Computed values

compound & symmetry & system & functional & remark & result & experiment \\
\hline
PbBiO2Cl & Cmcm & - & PBE0@PBE & - & theoretical band gap Eg 3.6 eV & optical gap = 2.45 eV (at an unstated temperature, by diffuse reflectance, on a powder) \\
YBi₂O₄Cl & P4/mmm, No. 123 & uniaxial strain ∥ [001]: +0.75% & PBE & - & cell parameter a 3.893 Å; lattice parameter c 9.153 Å; density ρ 7.260 g/cm³; nearest-neighbor distance averaged over all atoms 2.416 Å; smallest first-neighbour distance of bismuth 2.251 Å; longest Bi bond length in the first coordination shell 2.251 Å & unstrained YBi2O4Cl (P4/mmm): a = 3.85, c = 8.884 Å (synchrotron powder XRD) \\
B20 RuGe & P2₁3, No. 198 & - & PBE & doubtful: the gap is so narrow that the bands may be crossed or inverted & theoretical band gap Eg 0.1 eV & band gap = 0.15 eV (B20 cubic, ceramic, electrical resistivity) \\
Mg4VN4 & P-43m & - & PET-OMat-S (machine-learned potential) & - & V/N 12 Å³/atom & - \\